With HSE06+D3, we obtain for CuAlSiSe4 in #82 an average volume per atom of 21.5 A^3/atom.
With r2SCAN meta-GGA, we obtain for La2ThPO4 in #10 an average volume per atom of 18.5 A^3/atom.
With GGA-PBE, we obtain for ReBe2 in #227 an average volume per atom of 9.8 A^3/atom.
Calculations on DyMg3 in #225 with r2SCAN meta-GGA yield an average volume per atom of 24.1 A^3/atom. When it is measured, the volume is 23.99 Å³/atom (diffraction).
With r2SCAN meta-GGA, we obtain for SrMg3SnSbF in #129 an average volume per atom of 24.5 A^3/atom.
Calculations on ThAuSi in #187 with r2SCAN+rVV10 yield an average volume per atom of 22.1 A^3/atom. When it is measured, the volume is 21.81 Å³/atom (diffraction).
Calculations on GaGeTe in #166 with r2SCAN+rVV10 yield an average volume per atom of 27.7 A^3/atom.
With r2SCAN meta-GGA, we obtain for Rh2Ir2Pd in #139 an average volume per atom of 14.2 A^3/atom.
With r2SCAN meta-GGA, we obtain for LaY2Pt in #62 an average volume per atom of 29.7 A^3/atom.
With GGA-PBEsol, we obtain for spinel Na2WO4 an average volume per atom of 13.5 A^3/atom. When it is measured, the volume is 13.59 Å³/atom (298 K, diffraction).
With r2SCAN meta-GGA, we obtain for Y2Zr3C4 in R-3m an average volume per atom of 16.2 A^3/atom.
Calculations on LuPdAl2 in Cmcm with GGA-PBEsol yield an average volume per atom of 17.9 A^3/atom.